DFT results

Crystal & Symmetry & experiment & Theory & Result \\
\hline
tetragonal LiFeF6 & P42nm, no. 102 & - & HSE & theoretical least direct gap 3.87 eV \\
orthorhombic Ca2LaCu2GaO7 & Ima2, no. 46 & - & r²SCAN & theoretical least direct gap 0.83 eV \\
orthorhombic CdBe2Se3 & Fdd2, no. 43 & - & HSE & theoretical least direct gap 3.34 eV; theoretical band gap with spin-orbit coupling 3.24 eV \\
monoclinic C14H12BClN2O2 & C2/m, no. 12 & - & HSE & theoretical least direct gap 3.73 eV; theoretical band gap with spin-orbit coupling 3.71 eV \\
tetragonal LiCu2F6 & P42/mnm, no. 136 & - & HSE & theoretical least direct gap 1.47 eV \\
orthorhombic K2CoS2 & Ibam, no. 72 & - & HSE & theoretical least direct gap 3.70 eV \\
In4Se3S & P63mc & - & GW (G0W0@r2SCAN) & theoretical least direct gap 1.52 eV; quasiparticle weight at valence top 0.77; quasiparticle weight at conduction bottom 0.80; theoretical band gap with spin-orbit coupling 1.51 eV; theoretical least direct gap with spin-orbit coupling 1.51 eV \\
AuRhTeO6 & P-31c & - & HSE & theoretical least direct gap 0.99 eV; theoretical band gap with spin-orbit coupling 1.00 eV \\
rhombohedral NaSr3SbO6 & R-3c, no. 167 & - & HSE & theoretical least direct gap 5.04 eV; theoretical band gap with spin-orbit coupling 4.82 eV; theoretical least direct gap with spin-orbit coupling 5.04 eV \\
VO2(IO3) & Cc & - & HSE & theoretical least direct gap 3.33 eV; theoretical band gap with spin-orbit coupling 3.33 eV; theoretical least direct gap with spin-orbit coupling 3.33 eV \\
hexagonal molybdenum ditelluride (MoTe2) & P-6m2, no. 187 & MoTe2 (2H, P63/mmc): band gap = 0.88 eV (300 K, infrared measurement at ambient conditions); MoTe2 (P63/mmc): smallest direct gap = 1.06 eV (spectroscopic ellipsometry) & HSE & theoretical least direct gap 1.49 eV; theoretical band gap with spin-orbit coupling 1.24 eV; theoretical least direct gap with spin-orbit coupling 1.26 eV \\
monoclinic Na2ScPuS4 & P2/m, no. 10 & - & HSE & theoretical least direct gap 2.21 eV \\